A neutral O vacancy (4-fold site) in post-perovskite MgGeO3 (Cmcm) (30-atom cell) was studied in HSE06@PBE, where its calculated widest gap near the Fermi level equals 3.232 eV and its calculated gap between filled and empty levels equals 3.232 eV. As measured, undoped MgGeO3 (Pbca) has an optical gap of 5.68 eV (polycrystal, 295 K, diffuse reflectance).